Simulation summary

At the r2SCAN meta-GGA level, SrHgI (R-3m) shows a formation energy of -1.16 eV per atom.

According to LDA, the HfN/AlN/GaN heterostructure under −1.65% strain with a 14-monolayer barrier and In in plane 4 of the channel (remark: planes in order from the GaN) has a sheet density of 43.5 10¹²/cm², a mean barrier height of 1.45 eV, a least buckling of a nitride plane of 0.56 Å, a depth of the electron gas of 7.44 Å and a subband splitting of 1.06 eV.

At the r2SCAN meta-GGA level, La4NiN (Cmcm, #63) shows a density of 6.61 g/cm³ and a cohesive energy of 4.76 eV/atom.

According to r2SCAN meta-GGA, Mg2(CN2)Cl2 (P-3m1, #164) has a net magnetic moment of 0.00 μB per atom.

According to HSE06 hybrid DFT, SrCd2Br6 (R-3, #148) has a calculated least direct gap of 4.25 eV.

According to B3LYP-D3(BJ) saddle energies with OrbMol vibrations in transition-state theory, SnMe(NMe2)2(N1CCC1), 200 °C has a log10 of the selectivity for oxide of 8.27.

At the HSE06 hybrid DFT level, magnesium scandium sulfide thiospinel shows a calculated least direct gap of 2.63 eV. Experiment gives it a band gap of 3.0 eV (powder, 300 K, optical).

At the r²SCAN+rVV10 level, Cs3MgCl5 (I4/mcm) shows a net magnetic moment of 0.00 μB per atom.